hexagonal barium hexaferrite in P6$_{3}$/mmc | r2SCAN+D3 (remark: D3 may have made this false) | Fe spin moment 3.81 μB | O spin moment 0.42 μB [measured: ordered moment 4.27 μB (single crystal, for Fe, 4 K, single-crystal neutron diffraction)]